First-principles data

Q: What does vdW-DF-cx give for the neutral Vac_{Sc} defect (site 2 of 3) in Al2N7Sc5 in C2/m, no. 12 (42-atom supercell, referenced to the pure elements) (remark: doubtful: it includes the strain energy of another functional's geometry)?
A: The formation energy is 9.4 eV.

Task: estimate the DFT-PBEsol result for ordered Sn0.2Ge0.8 in Cm, no. 8.
Answer: lattice constant a 7.177 Å, lattice constant b 20.68 Å and lattice constant c 4.141 Å

Task: estimate the PET-MAD-S 1.6 (machine-learned potential) result for the (11-20) surface of Sr2Cl2BrI in R3m (4.8 Å film).
Answer: surface energy 0.2 J/m²

Q: What does DFT (r2SCAN) give for the (010) surface of Pt2AgCu3 in Amm2 (3.7 Å film) (remark: doubtful: it includes the strain energy of another functional's geometry)?
A: The surface energy is 1.6 J/m².

Q: What does DFT (r2SCAN) give for La substituting for Y in YCu in Pm-3m (12.5% La)?
A: The density of states within about 0.4 eV of the Fermi level is 0.660 states/eV per atom.

Q: What does HSE06@PBE give for the (11-20) surface of KO3Cl phase II in R3m (11.4 Å film)?
A: The calculated smallest direct gap is 6.974 eV.
Measurements on bulk KO3Cl (P21/m) find a band gap of 8.0 eV (reflection and photoemission yield spectra).

Q: What does DFT-PBEsol give for the (010) face of ordered In0.25Ga0.75P0.5As0.5 in Cm, no. 8 (d_slab = 8.0 Å)?
A: The electron affinity is 4.1 eV.

Task: estimate the DFT-PBEsol result for the I_{Te} defect in AuNaTe in P63/mmc, no. 194 (1 in every 8 substituted).
Answer: lattice constant a 4.643 Å, lattice constant c 8.440 Å, mean distance from the doped site to its 3 nearest neighbours 3.245 Å and change in volume per atom 1.018 %

Q: What does PBE0 give for Sb2SeTe2 in R3m, no. 160?
A: The calculated widest gap near the Fermi level is 1.147 eV and the calculated gap between filled and empty levels is 1.147 eV.
Experimentally, Sb2SeTe2 (alloy, R-3m) has a band gap of 0.24 eV (300 K, infrared transmission).

Task: estimate the DFT (r2SCAN) result for a neutral N vacancy (site 6 of 6) in GaAlB4N6 in Cm (36-atom cell).
Answer: mean outward shift of the defect site's first shell of neighbours 0.043 Å and largest shift of a host atom 0.402 Å

Q: What does HSEsol give for O6Si2Ti in C222, no. 21?
A: The calculated widest gap near the Fermi level is 5.938 eV and the calculated gap between filled and empty levels is 5.938 eV.

Q: What does MACE-MPA-0 (machine-learned potential) give for HfLa2O7Zr in Imma, no. 74?
A: The shear modulus (Hill average) is 84.52 GPa, the Young's modulus (Hill average) is 217.0 GPa, the highest zone-centre vibration of the computed cell is 717.5 cm⁻¹, the energy of mixing from La2Zr2O7 and La2Hf2O7 in the Fd-3m structure is -0.824 meV/atom, the Poisson's ratio (Hill average) is 0.284 and the longitudinal speed of sound in a polycrystal is 6.387 km/s.

Q: What does PET-OMat-S (machine-learned potential) give for the (110) face of Fe2Ni3Ru in P4/mmm, no. 123 (d_slab = 5.3 Å)?
A: The surface energy is 2.5 J/m².

Task: estimate the r2SCAN+D3(BJ) result for tetradymite (Bi2STe2).
Answer: volume 32 Å³ per atom
Measurements on it find a volume of 32.48 Å³/atom (diffraction).

Task: estimate the DFT-PBE result for the (11-20) face of GaIn2Sb3 in P3m1, no. 156 (d_slab = 6.8 Å).
Answer: calculated band gap 0.2 eV

Task: estimate the RPBE result for the Sn_{As} defect in B1 AsLa (with 6.25% tin) (remark: doubtful).
Answer: density of states within about 0.4 eV of the Fermi level 0.252 states/eV per atom

Q: What does DFT-PBEsol give for ordered CaSn0.5Ge0.5 in Amm2, no. 38?
A: The density of states within about 0.4 eV of the Fermi level is 0.462 states/eV per atom, the shear modulus (Hill average) is 29.86 GPa, the Young's modulus (Hill average) is 73.58 GPa and the Poisson's ratio (Hill average) is 0.232.

Q: What does HSE06@PBE give for the (001) face of orthorhombic F2Pb (d_slab = 11.5 Å)?
A: The calculated smallest direct gap is 5.856 eV.
When bulk F2Pb (cubic, Fm-3m) is measured, the band gap is 5.0 eV.

Q: What does DFT-PBEsol give for the (010) face of CoFe3NiPd in Amm2, no. 38 (d_slab = 7.3 Å)?
A: The work function is 4.7 eV.

Task: estimate the DFT-PBE result for the (110) surface of ZrGeTe4 in Cmc21 (3.8 Å film).
Answer: electron affinity 3.8 eV

Task: estimate the WC result for AlInO2S in P1, no. 1.
Answer: mean electron effective mass 0.25 electron masses

Q: What does DFT-PBEsol give for the (010) surface of baddeleyite-type TiO2 in P21/c (4.9 Å film)?
A: The surface energy is 1.8 J/m².
Measurements on TiO2 (rutile, P42/mnm) find a mean surface energy of 2.2 J/m² (calorimetry).

Q: What does rev-vdW-DF2 give for CrTaSe4 in Pmn21?
A: The volume is 22 Å³ per atom.

Q: What does DFT (r2SCAN) give for I substituting for Se in Cd2SeTe in R3m (1 in 7) (remark: doubtful: it includes the strain energy of another functional's geometry)?
A: The substitution energy is 1.0 eV.